According to GGA-PBEsol, PdMnSbBi [P3m1] (+0.75% biaxial strain in the (0001) plane) has a strain normal to the (0001) plane of -0.839 %.
At the GGA-PBE level, ErNbO4 [Cmmm, orthorhombic] shows a largest spin moment on one atom of 2.872 μB.
According to GGA-PBEsol, Y2Al3BN6 [Cm, monoclinic] has a volume of 11.6 Å³/atom.
At the r²SCAN level, umangite (Cu3Se2) (-1% (001) biaxial strain) shows a density of states within about 0.2 eV of the Fermi level of 0.831 states/eV per atom, an energy relative to the unstrained cell of 0.788 meV/atom and a mean in-plane stress, positive in tension of -0.746 GPa.
According to r²SCAN, ZrFe6Si6 [P6/mmm, hexagonal] (remark: not the ground state; doubtful: it includes the strain energy of another functional's geometry) has an energy of formation of -0.37 eV/atom.
At the DFT-LDA level, CdZn5S3Se3 [Cm, monoclinic] ((100)-plane biaxial strain: +3%, cell clamped out of plane) shows a mean electron mass of 0.11 m_e.
At the PET-OMat-S (machine-learned potential) level, Ni3TeO6 [R3] shows a volume of 10.7 Å³/atom. In experiments on it, the volume is 10.37 Å³/atom (292 K, diffraction).
According to HSE, ceria (CeO2) [Fm-3m] has a calculated band gap of 3.42 eV. Experiment gives CeO2 (Fm-3m) a band gap of 3.2 eV (bulk).
At the DFT-LDA level, K2S3 [Cmc21, orthorhombic] ((001)-plane biaxial strain: +3%, cell clamped out of plane) shows a calculated band gap of 1.16 eV.
At the r2SCAN+D3(BJ) level, Hf3ZrSe8 [C2/m, monoclinic] (remark: doubtful) shows a mean electron mass of 0.48 m_e.
According to MACE-MPA-0 (machine-learned potential), Sr2HfTiO6 [I4/m, tetragonal] has a volume of 13.1 Å³/atom.
According to DFT-LDA, Ga2Al2SbPAs2 [Aem2, orthorhombic] (remark: doubtful: it includes the strain energy of another functional's geometry) has an energy relative to the Fmm2 order of 8.690 meV/atom.
At the PBE0@PBE level, Si3Ge3N8 [Pm, monoclinic] (-2.4% (001) biaxial strain) shows a calculated band gap of 5.53 eV.
According to SevenNet-l3i5 (machine-learned potential), YLuRu6C4 [P6/mmm, hexagonal] ((0001)-plane biaxial strain: +2.25%, cell clamped out of plane) has an energy relative to the unstrained cell of 22.78 meV/atom and a mean in-plane stress, positive in tension of 12.26 GPa.
According to GGA-PBEsol, SrAgNiP2 [I-4m2] has a volume of 16.9 Å³/atom.
At the GFN1-xTB (tight binding) level, MoW3S8 [Imm2, orthorhombic] (-3% (010) biaxial strain) shows a hole mass (harmonic mean over directions) of 0.981 m_e, an energy relative to the unstrained cell of 23.05 meV/atom and a mean in-plane stress, positive in tension of -7.577 GPa.
At the PBEsol+SOC level, AlNbC2 [P63mc, hexagonal] (fixed GaNbC2 cell) shows a calculated smallest direct gap of 0.474 eV.
At the DFT-LDA level, FeZnAsCl [Cm] (-1.2% biaxial strain in the (001) plane) shows a largest spin moment on one atom of 3.140 μB.
At the HSE06@PBE level, BaPbHf2O6 [P4/mmm, tetragonal] (applied [100]–[001] shear of +1.8%) shows a calculated band gap of 4.85 eV.
According to SevenNet-l3i5 (machine-learned potential), GaAlNAs [P3m1] (+2% biaxial strain in the (0001) plane) has an energy relative to the unstrained cell of 4.736 meV/atom and a mean in-plane stress, positive in tension of 2.227 GPa.
According to optB86b-vdW, Pd8PI [P-4, tetragonal] has a density of states within about 0.2 eV of the Fermi level of 0.483 states/eV per atom.
At the EAM (force field) level, dhcp Al (P63/mmc symmetry prior to optimization) shows a bulk modulus of 72 GPa. In experiments on Al (Fm-3m), the bulk modulus is 70 GPa (typical value).
According to GGA-PBE, MgGd2Ge2 [P4/mbm] (+1.5% uniaxial strain along [001], other dimensions held) has a largest spin moment on one atom of 6.812 μB, an energy relative to the unstrained cell of 1.786 meV/atom and a uniaxial stress, positive in tension of 1.775 GPa.
At the r²SCAN level, hexagonal Mg2Ni [P6222] (+1.2% biaxial strain in the (10-10) plane) shows a density of states within about 0.4 eV of the Fermi level of 0.494 states/eV per atom.